With PBEsol, we obtain for In2GaAl2N5 [Cm] a V/N of 12.5 Å^3/atom.
Experiment gives AgF (Fm-3m) a volume of 14.89 Å³/atom (diffraction). With LAK, we obtain for AgF [P6_3/mmc, #194] a V/N of 15.1 Å^3/atom.
Calculations on CaNiGeSi2 [I4mm, #107] with mBEEF yield a V/N of 16.6 Å^3/atom.
Calculations on B5N2P2As [I-4m2] with PBEsol yield a V/N of 9.5 Å^3/atom.
With PBEsol, we obtain for Ru2PtAg [Pmmm] a V/N of 14.5 Å^3/atom.
Calculations on RbPbIrH6 [P3m1, #156] with LDA yield a V/N of 13.1 Å^3/atom.
With PBEsol, we obtain for WV2Si6 [C222, #21] a V/N of 12.8 Å^3/atom.
With LDA, we obtain for TaNiSb [P6_3/mmc, #194] a V/N of 15.5 Å^3/atom.
Calculations on TaCdI4 [C2/m, #12] with HSE06+D3(BJ) (remark: doubtful: the cells may be in different spin or electronic states, so their differences needn't come from the stated change) yield a V/N of 31.2 Å^3/atom.
With r²SCAN, we obtain for V2Nb2MoWP6 [R3, #146] a V/N of 14.6 Å^3/atom.
Calculations on Sc5In [P-62m, #189] with optB86b-vdW yield a V/N of 23.2 Å^3/atom.
Calculations on ZrNi3Si2 [P6/mmm, #191] with r²SCAN (remark: doubtful) yield a V/N of 12.9 Å^3/atom.
Calculations on ZrCdCu [P-6m2, #187] with r²SCAN yield a V/N of 17.9 Å^3/atom.
Calculations on BaCu2Ga2 [I4/mmm, #139] with PBEsol yield a V/N of 19.8 Å^3/atom.
Calculations on MgAgP [P4/nmm] with PET-OMAD-S (machine-learned potential) yield a V/N of 17.3 Å^3/atom.
Calculations on Cu2TeBr6 [R-3] with optPBE-vdW yield a V/N of 29.9 Å^3/atom.
With LDA, we obtain for P2Se [C2/m, #12] (remark: doubtful: it relaxed to a cell whose proportions differ from the given one's by over 8%) a V/N of 20.9 Å^3/atom.
With PBEsol, we obtain for BaIrSiO6 [P312, #149] (under uniaxial strain of +2% in the [11-20] direction) (remark: doubtful) a V/N of 13.7 Å^3/atom.
With AM05, we obtain for MgCd2S3 [P-3m1, #164] ((0001) in-plane biaxial strain of +4.5%) a V/N of 20.1 Å^3/atom.
With r²SCAN+D3(BJ)-ATM, we obtain for Pt2AuZn3 [P4/mmm, #123] (at 4.5 gigapascals) a V/N of 14.2 Å^3/atom.
With r²SCAN+SOC, we obtain for SrPt2ZnMg [I-4m2, #119] a V/N of 20.4 Å^3/atom.
With HSE06, we obtain for GaAl5N5As [Cm, #8] a V/N of 12.1 Å^3/atom.
Calculations on Zr4N3 [R-3m, #166] with PBEsol yield a V/N of 13.5 Å^3/atom.
Calculations on AgAuAl2S4 [I-4, #82] with r²SCAN yield a V/N of 21.0 Å^3/atom.
With MEAM (force field), we obtain for Cr2Mn [Cmcm, #63] ((010) in-plane biaxial strain of +0.8%) a V/N of 12.3 Å^3/atom.
Calculations on CsLiTeO4 [F-43m, #216] with r²SCAN yield a V/N of 22.0 Å^3/atom.
With HSE06, we obtain for Au2Se [P-3m1, #164] a V/N of 20.2 Å^3/atom.
With r²SCAN, we obtain for Li2BaSrSb2 [P-3m1, #164] a V/N of 30.0 Å^3/atom.
With PBEsol, we obtain for LaCuAlSi2 [I4mm, #107] a V/N of 17.9 Å^3/atom.
With MACE-MPA-0 (machine-learned potential), we obtain for V2Nb5 [R-3m] a V/N of 17.0 Å^3/atom.
Calculations on WCo3Al2 [P4/mmm, #123] with HSE06 yield a V/N of 11.5 Å^3/atom.
Calculations on P2Te2S [R-3m] with rVV10 yield a V/N of 24.4 Å^3/atom.